Task: estimate the an optimally tuned hybrid with spin-orbit coupling result for Ga2(NH2)Cl4 in P1, no. 1.
Answer: computed band gap 6.50 eV

Task: estimate the HSE06 result for Zn2TeS in I-42d.
Answer: computed band gap 2.51 eV
As measured, ZnS0.5Te0.5 (alloy) has a band gap of 2.36 eV.

Q: What does r²SCAN give for K2BiH in Cmcm, no. 63?
A: The computed band gap is 1.16 eV.

Task: estimate the HSE06 result for UO3 in P-1.
Answer: computed band gap 3.67 eV
Experimentally, UO3 (Pm-3m) has a band gap of 2.17 eV (experimental value quoted from Idriss).

Task: estimate the HSE06 result for LiNbCl6 in R-3.
Answer: computed band gap 3.17 eV

Task: estimate the HSE06 result for Ag2In2SiSe6 in Cc, no. 9.
Answer: computed band gap 1.42 eV
Experimentally, Ag2In2SiSe6 (Cc) has a band gap of 1.76 eV (100 K, optical absorption edge).

Q: What does HSE06 give for NbSeBr in P63mc, no. 186?
A: The computed band gap is 1.24 eV.

Q: What does optB86b-vdW give for tin(II) oxide in Iba2, no. 45?
A: The computed band gap is 1.36 eV.
When SnO (P4/nmm) is measured, the band gap is 0.7 eV.